First-principles data

rutile HfO2 by PET-OMat-S (machine-learned potential) => atomic volume 12.7 Å³/atom [experiment: HfO2 (P21/c): volume 11.53 Å³/atom (diffraction)]